wurtzite AlN, V_Al-Mg_Al pair, net spin 3 μB at charge -1 and 2 μB at charge -2
functional: HISS
remark: the spin is unsure; the pair isn't bound at some charges; the carrier changes its orbital on the way; such barriers missed their lab check, and real ones can be far lower
Marcus capture barrier (hole capture at charge -2): 1.14 eV

HfZrO₄ (space group #7), Y_Zr-Ga_Hf pair, polar orthorhombic phase, Hf and Zr in alternate (001) planes, charge -1, spin 1/2, about C1 symmetry, nucleus: O with 1 Ga at 2.00 Å, 1 Hf at 2.29 Å and 1 Y at 2.42 Å, with the most spin
functional: r2SCAN on HSE06 geometries
remark: this charge is never the stable one
quadrupole coupling eQVzz/h of ¹⁷O: -11.3 MHz
net spin on the atom (in its Voronoi cell): 0.721 electrons

Si2Cl6 adsorbed on Si-terminated TaSi2(10-12) precovered with 2.6 N(CH3)2 per nm², 1.53 nm² cell
functional: rev-vdW-DF2
remark: this method missed its lab check on clean surfaces
adsorption energy (negative if bound): -0.69 eV
change in adsorption energy from the clean surface (positive if weaker): -0.17 eV

Mg3CdTe4 (space group P-43m), interstitial Pt, an ordered alloy
functional: DD-RSH-CAM
remark: a lower state may be missing; a charge may not be stable; this method missed its lab check
highest stable charge: 2 e
lowest stable charge: -2 e

reaction Al(MeCp)(CH3)2* → Al(MeCp)(CH3)* + CH3* on Al-terminated D023-ZrAl3(110)
functional: RPBE//rev-vdW-DF2
remark: no saddle was found on the path
energy of the proposed path's top above the adsorbed reactant: 0.00 eV
energy of the proposed path's top relative to the gas-phase reactant: -0.15 eV

Ge(110) terminated with one F per outermost Ge atom, etch step F(g) → F (on the site's own Ge), with the surface's Ge-Ge (the named bond) parted (the first reaction of F• near the Ge-Ge chain bond of (*Ge)(*GeF)GeF2; once the site has reacted with 1 F2), 1.36 nm² cell
functional: HSE06-D3(BJ)//r2SCAN+rVV10 with a ωB97M-V cluster correction
remark: not checked against measurements
reaction energy (from the separated reactants to the product): -3.22 eV

hexagonal La2O3 (space group P-3m1), Pt on La's site
functional: r2SCAN with HSE06 band edges
remark: a charge may not be stable; the carriers may be the host's own; a further charge may be stable
highest stable charge: 6 e

IrSi (space group Pnma)
functional: PBEsol on r2SCAN geometries
energy of formation: -0.73 eV per atom
measured: formation enthalpy -127.6 kJ/mol (powder, high-temperature mixing calorimetry)

rearranged F-bearing amorphous Al₂O₃ surface at an adsorbed HF coverage of 7.2 nm⁻², removal of one surface atom as AlF3(g), 1.11 nm² cell
functional: RPBE//r2SCAN+rVV10
remark: not checked against measurements; a rebuilt layer, which a real surface needn't reach; an upper bound; one patch of a glass that a learned potential made
removal energy (at the easiest site found, with any ligands taken from the surface): 1.63 eV

the aqueous cleavage of the Mo-O bond of MoO2(OH)-OMoO2OH (a cluster model of MoO3) by water, no further explicit waters, etchant at 1 mol/L, hydrolysis
functional: ωB97M-V/SMD//B3LYP-D4
remark: this method missed its lab check; includes the metal's uptake of water; the metal may hold too few waters; forms with a further bridge, which can be much lower, were left out
electronic energy of the reactant complex relative to the separated reactants: -26.8 kJ/mol
electronic energy of the transition state relative to the separated reactants (Mo-O breaks): -0.3 kJ/mol
electronic energy of the product complex relative to the separated reactants: -10.5 kJ/mol

In2O3 (Ia-3) with Lu on 1.56% of the In sites (4.8×10²⁰ cm⁻³), periodic array of neutral dopants, site beside 6 O, at the undoped r2SCAN lattice, site symmetry 2
functional: DFT-r2SCAN
remark: not checked against measurements; another form is close in energy, and other methods may prefer it
mean nearest-neighbor distance of Lu: 2.202 Å
shortest nearest-neighbor distance of Lu: 2.153 Å
longest nearest-neighbor distance of Lu: 2.254 Å
displacement of Lu from the lattice site: 0.00 Å
mean nearest-neighbor distance of the replaced atom in the undoped host: 2.189 Å
mean linear lattice strain if the cell were freed: 0.022 %

In impurity at the Σ9 (114)[1-10] symmetric tilt grain boundary in face-centered cubic Cu, substituting for Cu 1.0 Å from the boundary plane, one solute atom per 1.08 nm²
functional: DFT-r2SCAN
remark: this method missed its lab check
segregation energy from a substitutional site in bulk Cu (negative if bound): -0.11 eV

Al/Rh(111) (single adatom, B step, triangular microfacet)
functional: transition-state theory on RPBE with PBEsol's prefactor
remark: the same calculation in r2SCAN+rVV10 missed its lab check on barriers
rate per path of hopping along the step's foot (25 °C): 6.5e+07 s⁻¹
rate per path of hopping along the step's foot (100 °C): 5.7e+08 s⁻¹
rate per path of hopping along the step's foot (250 °C): 6.7e+09 s⁻¹
rate per path of hopping along the step's foot (400 °C): 2.6e+10 s⁻¹

metathesis reaction WBr₅(g) + SiH₃N(CH₃)₂(g) → W(N(CH₃)₂)Br₄(g) + SiH₃Br(g)
functional: transition-state theory with Eckart tunneling on ωB97M-V//ωB97X-D3(BJ) (ωB97X-V for some structures)
remark: not checked against measurements; overstated, as the saddle lies below the reactants; strong spin-orbit coupling is left out
log10 of the reaction probability per collision (100 °C, high-pressure limit): -8.3
log10 of the reaction probability per collision (200 °C, high-pressure limit): -8.2
log10 of the reaction probability per collision (300 °C, high-pressure limit): -8.0
log10 of the reaction probability per collision (400 °C, high-pressure limit): -7.9

cubic Ir (space group #225), cleavage through a sheet of interstitial H in the (100) plane, 27.08 H per nm² or 2 per primitive cell of the plane, neutral cell, cut between atomic planes 1.92 Å apart
functional: DFT-r2SCAN
remark: the guests by themselves already part the crystal
traction (at a rigid opening of 0.25 Å): 0.57 GPa
traction (at a rigid opening of 0.45 Å): 0.79 GPa
traction (at a rigid opening of 0.56 Å): 0.81 GPa
traction (at a rigid opening of 0.65 Å): 0.80 GPa
traction (at a rigid opening of 0.9 Å): 0.70 GPa
traction (at a rigid opening of 1.4 Å): 0.43 GPa

reaction of [Au(NH₂OH)(H₂O)]⁺ with NH₂OH in water to give [Au(NH₂OH)₂]⁺ and H₂O, ligand, in any protonation state: hydroxylamine
functional: ωB97M-V/SMD//B3LYP-D4 with 12 explicit outer waters plus a DLPNO-CCSD(T) correction found without them
remark: the same calculation in ωB97M-V/SMD missed its lab check; the method's mean absolute error on like measurements is 2.3 log units
log10 of the binding constant at 25 °C: 8.3

cubic Y₂O₃ (space group #206), Si_Y-Ge_Y pair, in its lowest form at each charge
functional: DFT-HSE06
remark: not checked against measurements
change in formation energy at a hydrostatic volume change of -1.5% (charge +2, Fermi level at the valence band top): -322 meV
change in formation energy at a hydrostatic volume change of +1.5% (charge +2, Fermi level at the valence band top): 291 meV
change in formation energy at -2% biaxial strain in the (001) plane in the most favourable orientation (charge +2, Fermi level at the valence band top): -586 meV
change in formation energy at +2% biaxial strain in the (001) plane in the most favourable orientation (charge +2, Fermi level at the valence band top): 244 meV
change in formation energy at -1% strain under uniaxial stress along [110] in the most favourable orientation (charge +2, Fermi level at the valence band top): -131 meV
change in formation energy at +1% strain under uniaxial stress along [110] in the most favourable orientation (charge +2, Fermi level at the valence band top): -7 meV

bare (110) surface of rutile TiO₂, etch step SF6(g) → F (on 1 Ti) + SF5 (on 1 O) (SF6 breaking its S-F bond), 1.15 nm² cell
functional: rev-vdW-DF2//r2SCAN+rVV10
remark: not checked against measurements; sensitive to the slab's thickness
adsorption energy before reaction (negative if bound): -0.31 eV
reaction energy (from the separated reactants to the product): -1.39 eV

(0001) face of bare cobalt, ordered monolayer of the thiol C11H22S (R-SH → RS* + ½ H2, R = undec-10-enyl), 3.81 molecules per nm², 1 per cell
functional: rev-vdW-DF2
remark: this kind of calculation missed its lab check; such changes were mostly too negative
change in work function on coating: -1.64 eV

rhombohedral perovskite LaAlO₃, V_La-N_O pair, in its lowest form at each charge
functional: DFT-HSE06
remark: rough, as the host's stress is far from linear; the supercell may bias an open shell's anisotropy; it may have changed its form; not checked against measurements
change in formation energy at -2% biaxial strain in the (001) plane (charge -3, Fermi level at the valence band top): 21 meV

reaction TiF4* → TiF3* + F* on Al-terminated γ-TiAl(110) precovered with 8.8 CH3 per nm², 1.37 nm² cell
functional: optB88-vdW//rev-vdW-DF2
remark: the same calculation in rev-vdW-DF2 missed its lab check on clean surfaces' barriers; the layer has a lower arrangement that the search missed; the barrier may be too high, as the path starts above the reactants' lowest state; the surface itself rearranges; the layer rearranges into a higher form than its reference, and a lower one may exist; the search may have missed a lower arrangement of the layer; may include a further rebuilding of the surface; the layer is metastable
energy of the transition state less that on the clean surface, both relative to the gas: 1.25 eV

homogeneous gas-phase protolytic reaction between SiF(NH₂)₃ and NH₃ producing Si(NH₂)₄ and HF
functional: PBE0-D3(BJ)//ωB97X-D3(BJ)
reaction enthalpy at 298 K: 89.2 kJ/mol

monoclinic HfO₂ (space group #14), Cuᵢ-Si_Hf pair, charge -1, atom: O with 1 Si at 1.69 Å and 2 Hf at 2.09 to 2.15 Å, 1.7 Å from the defect
functional: r2SCAN ΔSCF
remark: such values missed their lab check
core-level O 1s binding-energy shift (relative to the same site in the perfect crystal): 0.55 eV
core-level O 1s binding-energy shift (relative to the mean over O's sites in the perfect crystal): 0.30 eV
initial-state part of the O 1s shift (relative to the same site in the perfect crystal): 0.33 eV
final-state (screening) part of the O 1s shift (relative to the same site in the perfect crystal): 0.22 eV

wurtzite BeO, Auᵢ center
functional: DFT-HSE06
remark: a lower state may be missing; spin-orbit coupling matters here, and is left out; the carriers may be the host's own; less sure for a partly filled d or f shell; the host's gap may be too narrow; this method missed its lab check
transition level above valence band (+3/+2): 0.86 eV
transition level below conduction band (+3/+2): 8.70 eV
transition level above valence band (+2/+1): 1.72 eV
transition level below conduction band (+2/+1): 7.85 eV

diamond cubic Si (space group Fd-3m), Sb on Si's site next to interstitial Si, net spin 0 μB at charge +3 and 1 μB at charge +2, in a metastable form at charge +2
functional: HISS
remark: the pair isn't bound at some charges; this method missed its lab check
transition level above valence band (+3/+2): 0.42 eV
transition level below conduction band (+3/+2): 1.00 eV

gas-phase dissociation RhCp(vtms)(CO)⁺ → Rh(vtms)(CO) + Cp⁺, vtms: vinyltrimethylsilane
functional: ωB97M-V//ωB97X-D3(BJ)
remark: not checked against measurements
dissociation energy at 0 K: 5.00 eV

Si₂H₆ on Ru(0001) with 3.1 Me-amd nm⁻² preadsorbed, 1.59 nm² cell, Me-amd: N,N'-dimethylacetamidinate
functional: optB88-vdW//rev-vdW-DF2
remark: a rough estimate, and no saddle
energy to press the molecule through the layer, relative to the gas: 0.25 eV

amorphous In-Ga-Zn-O (In:Ga:Zn = 4:1:1), O atom (bonded to 2 In and 2 Ga; 2.45 Å from the defect) at an O vacancy with one H 4.1 Å away (charge -1; as H on metal; the missing O was bonded to 3 In and 1 Ga; the metals nearest to the vacant site are In at 1.6 Å, In at 1.7 Å, In at 2.5 Å, In at 3.3 Å and In at 3.4 Å)
functional: DFT-r2SCAN
remark: not checked against measurements; a learned potential made the glass; it may ionize in a larger cell; metals trap two of the electrons, and in HSE06 such forms are almost never as stable as charge +1; without the cell's charged background, about 0.2 eV higher per unit of positive charge; with the core hole its sign may differ
initial-state O 1s binding-energy shift (relative to its element's mean in the defect-free film): 0.17 eV
initial-state O 1s binding-energy shift (relative to the same atom without the defect): -0.42 eV

bare β-Mo2N(001), etch step *NH + HBr(g) → Br (on 3 Mo) + *NH-H (HBr splitting its H-Br bond; once the site has reacted with 1 HBr), 1.44 nm² cell
functional: rev-vdW-DF2//r2SCAN+rVV10
remark: not checked against measurements; its electronic state is in doubt; r2SCAN+rVV10's magnetism here may be an artefact; the surface is metastable, as it has a lower form
reaction energy (from the separated reactants to the product): -2.04 eV

amorphous InGaZnO₄ quenched at 3 K/ps, Ga atom (with a share of the trapped electrons; neighbours O at 1.83, 1.84 and 1.93 Å; nearest metal Ga at 2.35 Å; 1.66 Å from the defect) at an O vacancy holding one H (charge -1; as H on metal; the missing O was bonded to 3 Ga; nearest metals Ga at 1.7 Å, Ga at 2.0 Å, Ga at 2.2 Å, Ga at 3.0 Å and Zn at 3.3 Å)
functional: DFT-r2SCAN
remark: a learned potential made the glass; metals trap two of the electrons, and in HSE06 such forms are almost never as stable as charge +1
gain of s electrons in the atom's sphere (relative to the same atom without the defect): 0.06

intermediate of the gas-phase ligand exchange Hf(N(CH3)2)4 + Al(CH3)2Cl → Hf(N(CH3)2)3Cl + Al(N(CH3)2)(CH3)2, singlet, with both the old and the new bonds
functional: PBE0-D3(BJ)//ωB97X-D3(BJ)
remark: not checked against measurements
enthalpy at 298 K relative to the separated reactants: -163.5 kJ/mol

TMGa on the bare TaC(100) surface, coverage 0.78 per nm², intact
functional: rev-vdW-DF2
shortest bond from adsorbate Ga to surface C: 2.15 Å